Heusler InLaAg2 / WC / average volume per atom: 23 Å^3/atom; vs lab value: volume 22.90 Å³/atom (diffraction)
AgPtNiZn (I-4m2), on the lattice of MgPtNiZn / LDA (VWN) / net magnetic moment μ: 0.0 μB/atom
Ag2 Au1 F6 Na3 (C2/m), biaxially strained by -1.6% in the (001) plane / DFT-PBEsol / average volume per atom: 15 Å^3/atom
WPd3Cu2 (P4/mmm) / DFT-HSE06 / electronic density of states near the Fermi level (within about 0.2 eV): 0.402 states/eV per atom
Ir2 Ti1 W1 Y1 (I-4m2) / PET-OMat-S (machine-learned potential) (remark: without LO-TO splitting) / maximum zone-center phonon frequency (no LO-TO splitting): 276 1/cm
Cl1 H3 O1 (R3m) / HSE06+D3 (remark: doubtful: two programs disagree under rVV10) / cell parameter along the c axis: 8.649 Å
In1 Nb1 Ti2 (P4/mmm) / DFT-r2SCAN / electronic density of states near the Fermi level (within about 0.2 eV): 0.955 states/eV per atom / average electron speed at the Fermi level: 3.337 10⁵ m/s / isotropically averaged Drude plasma energy: 4.425 eV / Drude ħω_p (ab-plane component): 4.944 eV / c-axis Drude plasma frequency: 3.140 eV / bulk resistivity × MFP, directional mean: 10.35 10⁻¹⁶ Ω m²
Mo1 Ni2 Ru2 (I4mm), sheared by +4.5% between the [001] and [110] axes / DFT-PBEsol (remark: without LO-TO splitting) / maximum zone-center phonon frequency (no LO-TO splitting): 264 1/cm
Os1 V2 (P-3m1) / DFT-r2SCAN / softest optical mode frequency at q = 0 (negative if unstable): 164.5 1/cm
Li2 Pb1 Se4 Th1 (P2/m) / r²SCAN+SOC / average volume per atom: 26 Å^3/atom
Cu2SiS3 (Cmc21), -1% uniaxial strain along [100] / DFT-r2SCAN / static εr: 10
La1 O6 Ra2 Sb1 (R-3), ε_[11-20] = +1.5%, uniaxial / DFT-PBEsol / static εr: 26
Ta2GeSi3 (Amm2) / DFT-HSE06 / computed band gap Eg: 0.0 eV; vs lab value: TaGe0.5Si1.5 (alloy): band gap 0 eV (metallic, no gap)
RbCu3SSe (P3m1) / DD-PBE0 / computed Eg^dir: 3.319 eV
Ge3 Pb2 Si1 (Cm) / PET-OMAD-S (machine-learned potential) (remark: without LO-TO splitting) / maximum zone-center phonon frequency (no LO-TO splitting): 352 1/cm
Ag1 Al1 S2 (R-3m), ε_[1-100] = -1.2%, uniaxial / DFT-PBEsol / strain energy per atom: 0.803 meV atom⁻¹ / uniaxial stress σ (positive in tension): -1.070 GPa
Ni1 Pd2 Pt3 Sb6 (R-3) / r²SCAN+rVV10 / average volume per atom: 20 Å^3/atom
Ni2AgGa2 (P-3m1) / DFT-r2SCAN (remark: without LO-TO splitting) / maximum zone-center phonon frequency (no LO-TO splitting): 266 1/cm
MgSe (R3m) / DFT-HSE06 / computed Eg^dir: 3.655 eV; vs lab value: MgSe (zinc blende, F-43m): band gap 4.05 eV (300 K)
Cd2 Se3 Te1 Zn2 (Pm) / DFT-PBEsol / average volume per atom: 27 Å^3/atom
Hg1 Mg1 Te2 (Pmn2_1) / BLYP / elastic Debye temperature θD: 151.4 K
InAlSTe (Pm) / DFT-HSE06 / computed band gap Eg: 1.2 eV
B3N2Sb (P3m1) / MACE-MPA-0 (machine-learned potential) / softest optical mode frequency at q = 0 (negative if unstable): 89.94 1/cm
Ag1 Sb2 (P-3m1) / DFT-PBEsol (remark: doubtful) / average electron speed at the Fermi level: 8.913 10⁵ m/s